orthorhombic NaCuH2Se2 (Pccm) | DFT-PBE | density 3.340 g/cm^3 | average nearest-neighbor distance 1.908 Å | unit cell dimension b 6.531 Å | unit-cell parameter c 6.725 Å | first-shell ⟨d⟩ at the Se site 1.496 Å
tetragonal Zn2SSe (P4/nmm) | optB86b-vdW | DOS within ~0.2 eV of EF 0.264 states/eV per atom
monoclinic Ga3Al5N8 (Pm) | DFT-PBEsol | volume per atom 11 Å^3/atom
monoclinic CaVAsO6 (Cm) | DFT-r2SCAN | mean distance between the calcium site and the 6 closest atoms 2.358 Å
rhombohedral LaYGeI2 (R3m) | DFT (LDA) | calculated lowest direct bandgap 0.350 eV
monoclinic AgAl (Pm) | DFT-PBEsol | DOS within ~0.2 eV of EF 0.282 states/eV per atom
IrCuAl2 (P4/mmm) | PET-OMat-S (machine-learned potential) | c44 99.72 GPa | Hill-averaged Poisson ratio 0.322 | aggregate compressional wave velocity VP 5.079 km/s | aggregate shear-wave velocity VS 2.601 km/s | elastic Debye temperature θD 363.9 K
trigonal Zr2SSeTe2 (P3m1), +2.25% [11-20]/[1-100] shear strain | PBE+D3(BJ) | average nearest-neighbor distance 2.701 Å | min. Te–1NN distance 2.892 Å | distance from tellurium to the furthest atom in its first coordination sphere 2.926 Å
orthorhombic Zr3WRu2Si3 (Amm2), (001) biaxial strain, ε = +3% | DFT (LDA) | calculated VBM–CBM gap 0.0 eV
monoclinic Nb3AsP2 (C2) | PET-OMAD-S (machine-learned potential) | volume per atom 16 Å^3/atom
monoclinic HfTi7Si8 (Pm), uniaxially strained by +1% along [010] | DFT-PBEsol | volume per atom 15 Å^3/atom
rhombohedral zinc germanium dinitride (R3m), lattice fixed to that of ZnSiN2 | DFT-PBE (remark: without LO-TO splitting) | maximum zone-center phonon frequency (no LO-TO splitting) 829 cm⁻¹; vs expt.: unstrained ZnGeN2 (Pna21): highest zone-centre phonon = 785.9 cm⁻¹ (single crystal, polarized micro-Raman)
tetragonal CoCu2 (I4/mmm) | DFT-PBE | DOS within ~0.2 eV of EF 0.824 states/eV per atom | mean carrier speed at the Fermi energy 3.510 10⁵ m/s | electron spin polarization in an energy window around EF -62.68 % | highest spin moment of any atom 1.649 μB
tetragonal BST 50/50 (P4mm) | AM05 | average electron effective mass 0.57 m0
rhombohedral BaTiO3 (R3m), +3% biaxial strain in the (0001) plane | GLLB-SC | calculated VBM–CBM gap 4.8 eV; vs expt.: unstrained BaTiO3 (P4mm): band gap = 3.1 eV (powder, diffuse reflectance)
Cu6Hg3As4S12 (R3), +1.5% uniaxial strain along [0001] | DFT-PBE | unit-cell parameter a 13.90 Å | unit-cell parameter c 9.601 Å | density 5.172 g/cm^3 | average nearest-neighbor distance 2.346 Å | min. S–1NN distance 2.295 Å | distance from sulfur to the furthest atom in its first coordination sphere 2.623 Å; vs expt.: unstrained Cu6Hg3As4S12 (R3): a = 13.73, c = 9.329 Å (diffraction); unstrained Cu6Hg3As4S12 (aktashite, R3): density = 5.5 g/cm³
monoclinic yttrium orthotantalate (P21), +2.25% [001]/[010] shear strain | PBE0@PBE | calculated VBM–CBM gap 5.7 eV; vs expt.: unstrained YTaO4 (phase not stated): optical gap = 5.0 eV (luminescence excitation spectrum)
rhombohedral Fe4B6O15 (R3) | DFT-r2SCAN | net magnetic moment μ 0.4 μB per atom
ZnP2O6 (Cc), +2% uniaxial strain along [100] | DFT-PBEsol | distance from oxygen to the furthest atom in its first coordination sphere 1.617 Å | average Poisson strain -0.459 %
KAgO (I4/mmm) | DFT-r2SCAN | average electron effective mass 0.62 m0
rhombohedral Hf3Nb3SnSb (R3) | PET-OMat-S (machine-learned potential) | polycrystalline shear modulus in the Voigt-Reuss-Hill approximation 37.63 GPa | VRH Young's modulus 102.7 GPa | c11 171.9 GPa | c12 95.10 GPa | c13 108.7 GPa | c33 171.7 GPa
Ge2SSe3 (C2), +1% biaxial strain in the (100) plane | DFT-PBE | unit-cell parameter a 11.04 Å | unit cell dimension b 6.129 Å | unit-cell parameter c 6.005 Å | density 3.971 g/cm^3 | average nearest-neighbor distance 2.331 Å | min. Ge–1NN distance 2.263 Å
Fe3CoS2Se2 (Pm), -1% uniaxial strain along [100] | DFT-PBEsol | unit-cell parameter a 5.068 Å | unit cell dimension b 3.302 Å | unit-cell parameter c 6.297 Å | density 7.166 g/cm^3 | average nearest-neighbor distance 2.195 Å | min. Co–1NN distance 2.194 Å
Ru2MnPt3Ni2 (Cmmm) | LDA (VWN) | net magnetic moment μ 0.3 μB per atom
W2SeTe3 (P3m1), at 3 GPa | DFT (LDA) | calculated VBM–CBM gap 0.4 eV
monoclinic PtPdSi (Pm) | RPBE | volume per atom 15 Å^3/atom
W4MoN5 (Cm), at 8 GPa | LDA (VWN) | DOS within ~0.2 eV of EF 0.517 states/eV per atom
B4 magnesium monoxide, +1.8% [1-100]/[0001] shear strain | r2SCAN+D4 | static εr 6; vs expt.: unstrained MgO (phase not stated): static permittivity = 9.65 (298 K, 10 kHz to 1 MHz)
hexagonal Nb4C2PS (P-6m2), (0001) biaxial strain, ε = -2.4% | DFT-PBE | DOS within ~0.2 eV of EF 0.418 states/eV per atom | strain energy 14.43 meV atom⁻¹ | mean biaxial stress (tension positive) -7.038 GPa
monoclinic Sn3SiGe4 (Cm), +1% biaxial strain parallel to (001), zero out-of-plane strain | WC | strain energy 2.164 meV atom⁻¹ | mean biaxial stress (tension positive) 1.224 GPa
monoclinic TiNbGe2Si2 (C2), (100) biaxial strain, ε = +0.8% | PET-MAD-S 1.6 (machine-learned potential) | volume per atom 15 Å^3/atom
cubic cesium hexaiodotellurate(IV) (Fm-3m) | HSE06@PBE | calculated VBM–CBM gap 1.8 eV; vs expt.: optical gap = 1.52 eV (optical)